At the MACE-MPA-0+D3(BJ) (machine-learned potential) level, HgMg4Se2Te3 [R3m, rhombohedral] (under uniaxial strain of -0.8% in the [11-20] direction) shows a volume of 30.6 Å³/atom.

According to rigid-ion Morse (force field), reidite (ZrSiO4) [I41/a, tetragonal] (pressure: 12 GPa) has a volume of 9.5 Å³/atom. Measurements on ZrSiO4 (I41/a) at ambient pressure find a volume of 9.81 Å³/atom (diffraction).

At the PET-OMat-S (machine-learned potential) level, Cu2CoPbSe4 [I-42m, tetragonal] shows a volume of 23.6 Å³/atom.

At the r2SCAN+SOC level, Ti4AuAl3 [P4/mmm, tetragonal] shows a volume of 16.2 Å³/atom.

According to HSE06+D3, C10H10F6ClN2P [C2/m, monoclinic] has a volume of 11.7 Å³/atom.

At the DFT (PBEsol) level, GeZrF6 [Cmme, orthorhombic] shows a volume of 13.4 Å³/atom.

According to rVV10, C6H2Cl4 [P21/c] has a volume of 15.5 Å³/atom. Experiment gives it a volume of 16.13 Å³/atom (295 K, diffraction).

According to HSEsol, CaBeAsH [P3m1, trigonal] has a volume of 14.2 Å³/atom.

According to r2SCAN+D3(BJ), VSn4S10 [P-3m1, trigonal] has a volume of 21.9 Å³/atom.

At the DFT (PBEsol) level, SrLaCu2Ge12 [I4/mmm, tetragonal] (-1% isotropic strain within the (100) plane) shows a volume of 20.3 Å³/atom.

According to DFT (PBEsol), HfTiZr2Ni2Si6 [Cm, monoclinic] has a volume of 15.3 Å³/atom.

According to DFT (PBEsol), CdI3 [C2] has a volume of 42.8 Å³/atom.

At the PET-OMat-S (machine-learned potential) level, NbAu [P4/mmm, tetragonal] shows a volume of 17.7 Å³/atom.

At the PET-MAD-S 1.6 (machine-learned potential) level, K3AsP2 [C2/c, monoclinic] shows a volume of 33.1 Å³/atom.

At the SevenNet-0 (machine-learned potential) level, BeMnSe2 [I-42d, tetragonal] shows a volume of 20.8 Å³/atom.

At the DFT (PBEsol) level, CaBiTe2Br [C2/m, monoclinic] shows a volume of 35.0 Å³/atom.

At the DFT (PBEsol) level, LiAgScAlS4 [I-4, tetragonal] shows a volume of 21.3 Å³/atom.

According to DFT (r2SCAN), Ag2Al2STe3 [Pc, monoclinic] (P1-type order, 42% pairs of dissimilar atoms) has a volume of 28.1 Å³/atom.

At the SevenNet-0 (machine-learned potential) level, MgLaNO [Pca21, orthorhombic] shows a volume of 15.9 Å³/atom.

At the MEAM (force field) level, CoCu [Amm2, orthorhombic] shows a volume of 11.5 Å³/atom.

At the DFT (r2SCAN) level, Ta4V3CrFe4 [P2/m, monoclinic] shows a volume of 13.5 Å³/atom.

At the HISS+SOC level, TaRu2Al5 [I4/mmm, tetragonal] (pressure: 6 GPa) shows a volume of 14.2 Å³/atom.

At the PET-MAD-S 1.6+D3(BJ) (machine-learned potential) level, RaAg2SiS4 [I222] (remark: doubtful) shows a volume of 23.7 Å³/atom.

At the HISS+SOC level, TaAg2Al2Ge [I4/mmm, tetragonal] shows a volume of 17.0 Å³/atom.